Simulation summary

At the PET-OMat-S+D3(BJ) (machine-learned potential) level, 2H-tin(IV) sulfide (ε_[11-20] = +1.6%, uniaxial) shows a volume of 23 Å³/atom.
At the PET-OMAD-S (machine-learned potential) level, Cs2Mg2Si2O7 (P-31m, No. 162) shows a volume of 13 Å³/atom.
According to revTPSS, 2H-aluminum nitride (-2.25% (11-20) biaxial strain) has an energy relative to the unstrained cell of 13.05 meV/atom and a mean in-plane stress, positive in tension of -8.675 GPa.
According to GAM, Zn2Ga2Sn2Sb5As (C2) has a density of states within about 0.4 eV of the Fermi level of 0.174 states/eV per atom.
According to HSE06 hybrid DFT, ZrV3C4 (Pmm2, No. 25) (remark: without LO-TO splitting) has a highest zone-center phonon of 736 cm-1.
At the r2SCAN+D3(BJ) level, ZnGa2GeO6 (P-3m1, No. 164) (remark: doubtful) shows a lattice thermal conductivity along the c axis at 300 K of 1.861 W/(m K).
According to MACE-MPA-0 (machine-learned potential), ZnHgSn2As4 (I-4) has a volume of 28 Å³/atom.
At the GGA-PBEsol level, Mg4RhNi (I422, No. 97) shows a lattice constant a of 6.182 Å, a lattice constant c of 5.494 Å, a density of 4.094 g/cm³, a mean distance to the nearest neighbour of 2.650 Å and a mean distance from Mg to its 4 nearest neighbours of 2.650 Å.
According to GGA-PBEsol, BaSrSb (P4/nmm, No. 129) has a density of 4.972 g/cm³, a mean distance to the nearest neighbour of 3.442 Å, a lattice constant a of 5.043 Å, a lattice constant c of 9.106 Å and a mean distance from the Sr site to its 8 nearest neighbours of 3.489 Å.
At the SOGGA level, AgMg2GaO4 (I-42m, No. 121) (under +3.38% shear between [001] and [100]) shows a lowest optical phonon at the zone centre (negative if imaginary) of 82.08 cm⁻¹.
According to MACE-MPA-0 (machine-learned potential), Sr2IrRhN2 (Pmmm, No. 47) has a lowest optical phonon at the zone centre (negative if imaginary) of 46.63 cm⁻¹.
According to r2SCAN meta-GGA, YAlO3 (Imma) (-3% uniaxial strain along [100], other dimensions held) has a lowest optical phonon at the zone centre (negative if imaginary) of 88.00 cm⁻¹, a mean electronic relative permittivity of 3.942 and a long-wavelength refractive index (mean over directions) of 1.985. Experiment gives unstrained YAlO3 (orthorhombic distorted perovskite (Pbnm), Pnma) an electronic permittivity of 3.7 (single crystal, along c, 300 K, spectroscopic ellipsometry). Experiment gives unstrained YAlO3 (perovskite) a refractive index of 1.94 (emission peak 347 nm).